According to PBE, InGa3N4 [P3m1] (-0.5% biaxial strain in the (0001) plane) has a mean atomic volume of 12.7 Å³ per atom.
According to PBEsol, ordered LaTa0.5Nb0.5O4 [P2] (+0.5% uniaxial strain along [001]) has a mean atomic volume of 13.6 Å³ per atom.
According to SevenNet-0 (machine-learned potential), CoAl2 [P-3m1] has a mean atomic volume of 13.7 Å³ per atom.
According to PBE, PtFe [Pm-3m] (at 7.5 GPa) has a net magnetization of 1.69 μB per atom. Experimentally, PtFe (L1_0, P4/mmm) at ambient pressure has a saturation moment per atom of 1.7 μB (approximate value, magnetometry).
According to r²SCAN, PbSrTi2O6 [I-42m] has a ΔEf of -2.99 eV per atom.
According to PBE0, MgGeTe3 [Pm] (remark: doubtful: the step to a band edge, which was taken from another method's bands, may not hold here) has a theoretical energy gap of 1.41 eV.
At the MACE-MPA-0 (machine-learned potential) level, tetragonal BaO2 [I4/mmm] (+1% biaxial strain in the (110) plane) shows an E(ε) − E(0) of 1.724 meV atom⁻¹ and an average in-plane normal stress (+ tensile, − compressive) of 1.542 GPa.
According to PBEsol, γ-TiCu [P4/nmm] has a ΔEf of -0.16 eV per atom. In experiments on TiCu (P4/nmm), the formation enthalpy is -19.2 kJ/mol, or -0.0995 eV/atom (powder, high-temperature calorimetry).